Simulation summary

La3ScO6 (R-3), -0.5% biaxial strain in the (11-20) plane | DFT-PBE | lattice constant c 11.45 Å | density 5.562 g/cm³ | mean distance to the nearest neighbour 2.230 Å | shortest distance from La to its first shell of neighbours 2.377 Å | longest distance from La to its first shell of neighbours 2.513 Å | strain normal to the (11-20) plane 0.464 %
SnGeSb4Te8 (R-3m), +1.6% uniaxial strain along [11-20] | rVV10 | lattice constant c 82.86 Å | density 6.016 g/cm³ | mean distance to the nearest neighbour 3.086 Å | shortest distance from Te to its first shell of neighbours 3.051 Å | longest distance from Te to its first shell of neighbours 3.260 Å
ScBi2SbTe6 (R3m), +2.4% biaxial strain in the (0001) plane | PBE+D3(BJ) | lattice constant c 59.19 Å | density 6.868 g/cm³ | mean distance to the nearest neighbour 3.031 Å | shortest distance from Sb to its first shell of neighbours 3.007 Å | longest distance from Sb to its first shell of neighbours 3.198 Å | strain normal to the (0001) plane -2.330 %
SrCaRu2O6 (I-42m), -1.5% biaxial strain in the (100) plane | DFT-PBE | lattice constant c 7.883 Å | density 5.940 g/cm³ | mean distance to the nearest neighbour 2.081 Å | shortest distance from Ru to its first shell of neighbours 1.970 Å | longest distance from Ru to its first shell of neighbours 2.000 Å | strain normal to the (100) plane 1.570 %
ordered InP0.5As0.5 (R3m), +2% uniaxial strain along [11-20] | DFT-PBEsol | lattice constant c 41.32 Å | density 5.155 g/cm³ | mean distance to the nearest neighbour 2.578 Å | shortest distance from In to its first shell of neighbours 2.549 Å | longest distance from In to its first shell of neighbours 2.636 Å | mean transverse strain -0.571 %
ilmenite-type lithium metaniobate, +2.4% biaxial strain in the (10-10) plane | DFT-PBEsol | lattice constant c 14.50 Å | density 4.310 g/cm³ | mean distance to the nearest neighbour 1.937 Å | shortest distance from Nb to its first shell of neighbours 1.883 Å | longest distance from Nb to its first shell of neighbours 2.144 Å | strain normal to the (10-10) plane -1.399 % [measured: unstrained LiNbO3 (R-3): a = 5.212, c = 14.356 Å (powder, Powder X-ray Rietveld refinement); unstrained LiNbO3 (trigonal 3m, R3c): density = 4.64 g/cm³ (single crystal)]
AlBN2 (P-3m1) | r²SCAN+rVV10 (remark: doubtful) | lattice constant c 15.07 Å
WNb3 (P4/mmm), +0.8% biaxial strain in the (100) plane | DFT-PBEsol | lattice constant c 3.263 Å | density 11.28 g/cm³ | mean distance to the nearest neighbour 2.789 Å | shortest distance from W to its first shell of neighbours 2.789 Å | longest distance from W to its first shell of neighbours 2.825 Å | strain normal to the (100) plane -1.111 %
Ga2AlN3 (P3m1), -1.6% biaxial strain in the (10-10) plane | DFT-PBEsol | lattice constant c 15.12 Å | density 5.330 g/cm³ | mean distance to the nearest neighbour 1.905 Å | shortest distance from N to its first shell of neighbours 1.877 Å | longest distance from N to its first shell of neighbours 1.941 Å | strain normal to the (10-10) plane 1.056 %
LaAl2B (P6222), +1% uniaxial strain along [11-20] | DFT-PBE | lattice constant c 8.240 Å | density 4.486 g/cm³ | mean distance to the nearest neighbour 2.434 Å | shortest distance from B to its first shell of neighbours 2.203 Å | longest distance from B to its first shell of neighbours 2.214 Å | mean transverse strain -0.291 %
Bi3SbTe6 (R3m), -0.5% biaxial strain in the (001) plane | PBE+D3(BJ) | lattice constant c 60.70 Å | density 7.639 g/cm³ | mean distance to the nearest neighbour 3.079 Å | shortest distance from Sb to its first shell of neighbours 3.014 Å | longest distance from Sb to its first shell of neighbours 3.158 Å | strain normal to the (001) plane 0.570 %
ZrWN2 (P-6), -1.5% biaxial strain in the (10-10) plane | DFT-PBE | lattice constant c 5.791 Å | density 10.80 g/cm³ | mean distance to the nearest neighbour 2.094 Å | shortest distance from N to its first shell of neighbours 1.999 Å | longest distance from N to its first shell of neighbours 2.254 Å | strain normal to the (10-10) plane 1.162 %
lanthanum copper oxyselenide (P4/nmm), +1% uniaxial strain along [100] | DFT-PBEsol | lattice constant c 8.596 Å | density 7.058 g/cm³ | mean distance to the nearest neighbour 2.416 Å | shortest distance from Cu to its first shell of neighbours 2.480 Å | longest distance from Cu to its first shell of neighbours 2.491 Å | mean transverse strain -0.313 % [measured: unstrained LaCuOSe (P4/nmm): a = 4.067, c = 8.797 Å (powder, X-ray diffraction)]
FeCo2Ni (P4/mmm), +2% uniaxial strain along [100] | DFT (LDA) | lattice constant c 3.409 Å | density 9.454 g/cm³ | mean distance to the nearest neighbour 2.412 Å | shortest distance from Fe to its first shell of neighbours 2.412 Å | longest distance from Fe to its first shell of neighbours 2.447 Å | mean transverse strain -0.752 %
LaScAl2O6 (P-3m1), +0.5% biaxial strain in the (10-10) plane | DFT-PBE | lattice constant c 11.60 Å | density 4.560 g/cm³ | mean distance to the nearest neighbour 1.947 Å | shortest distance from La to its first shell of neighbours 2.363 Å | longest distance from La to its first shell of neighbours 2.364 Å | strain normal to the (10-10) plane -0.619 %
Ga3NO3 (P6_3/m), +2.4% biaxial strain in the (10-10) plane | DFT-PBEsol | lattice constant c 3.184 Å | density 4.816 g/cm³ | mean distance to the nearest neighbour 1.863 Å | shortest distance from Ga to its first shell of neighbours 1.834 Å | longest distance from Ga to its first shell of neighbours 1.915 Å | strain normal to the (10-10) plane -2.487 %
Na4Mn4PAs3 (P4mm), -0.8% biaxial strain in the (100) plane | DFT-PBEsol | lattice constant c 13.84 Å | density 4.290 g/cm³ | mean distance to the nearest neighbour 2.620 Å | shortest distance from Na to its first shell of neighbours 3.001 Å | longest distance from Na to its first shell of neighbours 3.475 Å | strain normal to the (100) plane 0.333 %
Nb2O5 (I4/mmm) | DFT-PBE (remark: doubtful) | lattice constant c 9.648 Å
LaGaSc2O6 (R3), -2.4% biaxial strain in the (10-10) plane | DFT-PBE | lattice constant c 13.89 Å | density 5.463 g/cm³ | mean distance to the nearest neighbour 2.042 Å | shortest distance from Sc to its first shell of neighbours 2.034 Å | longest distance from Sc to its first shell of neighbours 2.206 Å | strain normal to the (10-10) plane 2.101 %
Mg6ZnO7 (R-3m), +2% uniaxial strain along [11-20] | DFT-r2SCAN | lattice constant c 50.92 Å | density 4.048 g/cm³ | mean distance to the nearest neighbour 2.090 Å | shortest distance from Zn to its first shell of neighbours 2.105 Å | longest distance from Zn to its first shell of neighbours 2.155 Å | mean transverse strain -0.377 %
Sc3Ga5BAl3N12 (P31m), -2% biaxial strain in the (10-10) plane | DFT-r2SCAN | lattice constant c 10.10 Å | density 4.652 g/cm³ | mean distance to the nearest neighbour 1.856 Å | shortest distance from Ga to its first shell of neighbours 1.889 Å | longest distance from Ga to its first shell of neighbours 2.058 Å | strain normal to the (10-10) plane 1.623 %
K2Zn3N2Te (P6/mmm), at 0.5 GPa | DFT (LDA) (remark: doubtful) | lattice constant c 5.721 Å
YSeH (P-6m2), +2.4% uniaxial strain along [11-20] | DFT-PBEsol | lattice constant c 3.832 Å | density 5.781 g/cm³ | mean distance to the nearest neighbour 2.419 Å | shortest distance from H to its first shell of neighbours 2.185 Å | longest distance from H to its first shell of neighbours 2.219 Å | mean transverse strain -0.461 % [measured: unstrained YSeH (P-6m2): c = 3.888 Å]
19H-SiC (P3m1), +1% biaxial strain in the (10-10) plane | DFT-r2SCAN | lattice constant c 48.31 Å | density 3.170 g/cm³ | mean distance to the nearest neighbour 1.888 Å | shortest distance from C to its first shell of neighbours 1.887 Å | longest distance from C to its first shell of neighbours 1.910 Å | strain normal to the (10-10) plane -0.290 % [measured: unstrained SiC (19H, P3m1): a = 3.08, c = 47.85 Å; unstrained SiC (P63mc): density = 3.217 g/cm³ (green abrasive grain, 99.5% SiC)]
Na3V6N11 (P4bm), +3.6% biaxial strain in the (100) plane | DFT-r2SCAN | lattice constant c 5.280 Å | density 3.036 g/cm³ | mean distance to the nearest neighbour 1.903 Å | shortest distance from N to its first shell of neighbours 1.754 Å | longest distance from N to its first shell of neighbours 1.888 Å | strain normal to the (100) plane -3.039 %
8H-ZnS (P63mc), -0.5% biaxial strain in the (10-10) plane | DFT-PBEsol | lattice constant c 24.65 Å | density 4.230 g/cm³ | mean distance to the nearest neighbour 2.314 Å | shortest distance from S to its first shell of neighbours 2.313 Å | longest distance from S to its first shell of neighbours 2.319 Å | strain normal to the (10-10) plane 0.436 % [measured: unstrained ZnS (8H, P63mc): a = 3.82, c = 24.96 Å; unstrained ZnS (phase not stated): density = 3.98 g/cm³ (298 K)]
Ga2AlSb3 (P3m1), -1% biaxial strain in the (10-10) plane | DFT-PBEsol | lattice constant c 21.14 Å | density 5.197 g/cm³ | mean distance to the nearest neighbour 2.635 Å | shortest distance from Sb to its first shell of neighbours 2.633 Å | longest distance from Sb to its first shell of neighbours 2.656 Å | strain normal to the (10-10) plane 0.616 %
Zr2Fe3Ga (P6_3/mmc), +0.8% biaxial strain in the (10-10) plane | DFT-PBEsol | lattice constant c 8.119 Å | density 8.067 g/cm³ | mean distance to the nearest neighbour 2.570 Å | shortest distance from Fe to its first shell of neighbours 2.381 Å | longest distance from Fe to its first shell of neighbours 2.917 Å | strain normal to the (10-10) plane -0.527 %
MgZn4S3Se2 (R3m), -1.2% uniaxial strain along [1-100] | DFT-PBE | lattice constant c 48.77 Å | density 4.074 g/cm³ | mean distance to the nearest neighbour 2.399 Å | shortest distance from S to its first shell of neighbours 2.353 Å | longest distance from S to its first shell of neighbours 2.471 Å | mean transverse strain 0.367 %
Li2Sr6SbAsO12 (R-3), -0.8% biaxial strain in the (11-20) plane | DFT-r2SCAN | lattice constant c 10.98 Å | density 5.226 g/cm³ | mean distance to the nearest neighbour 2.086 Å | shortest distance from As to its first shell of neighbours 1.866 Å | longest distance from As to its first shell of neighbours 1.871 Å | strain normal to the (11-20) plane 0.499 %
Ti4AlN3 (P63/mmc), -1.2% uniaxial strain along [11-20] | DFT-PBE | lattice constant c 23.54 Å | density 4.777 g/cm³ | mean distance to the nearest neighbour 2.179 Å | shortest distance from Al to its first shell of neighbours 2.834 Å | longest distance from Al to its first shell of neighbours 2.991 Å | mean transverse strain 0.276 % [measured: unstrained Ti4AlN3 (413 MAX phase, P63/mmc): density = 4.7 g/cm³; unstrained Ti4AlN3 (P63/mmc): a = 2.99, c = 23.37 Å]
SnSb2Se2Te2 (R3m), +3% uniaxial strain along [1-100] | rev-vdW-DF2 | lattice constant c 39.69 Å | density 6.128 g/cm³ | mean distance to the nearest neighbour 2.936 Å | shortest distance from Se to its first shell of neighbours 2.839 Å | longest distance from Se to its first shell of neighbours 3.250 Å | mean transverse strain -0.987 %